Within r²SCAN, ScZrRuAg [#99] is found to have a DOS within ~0.4 eV of EF of 0.749 states/eV per atom.

Within HSE, a substitutional Co impurity at the Cu site (Co_Cu) in SrCuO₂ [#63] (1 of 8 replaced) is found to have a maximum local spin moment of 2.555 μB.

Within AM05, a neutral Pd-site vacancy (V_Pd) (5-fold site) in Y₂Pd₃CuGa₄ [#115] (30-atom simulation cell, with respect to the elemental phases) (remark: doubtful: it includes the strain energy of another functional's geometry) is found to have an E_form of 1.68 eV.

Within HSE, a substitutional Ni impurity at the Au site (Ni_Au) in HfZr₂PtAu₂Al₃ [#38] (1 of 8 replaced) is found to have a DOS within ~0.4 eV of EF of 0.317 states/eV per atom.

The (10-11) surface of Sr4S3 [R-3m] (10.9 Å film) was studied in MS0 (remark: doubtful: it includes the strain energy of another functional's geometry), where its E_surf equals 0.88 J/m².

Within DFT-LDA, the (110) face of ScHfP₂ [#141] (thickness t = 3.7 Å) is found to have a work function Φ of 3.77 eV.

Experimentally, bulk SiP (Cmc21) has a band gap of 1.71 eV. Within r²SCAN+D3(BJ), an isolated sheet of SiP [#166] (3-layer) is found to have a computed energy band gap of 1.07 eV.

Ti₂Mn₂Co₂SnGe [#115] was studied in MACE-MPA-0 (machine-learned potential), where its volume equals 13.5 Å³/atom.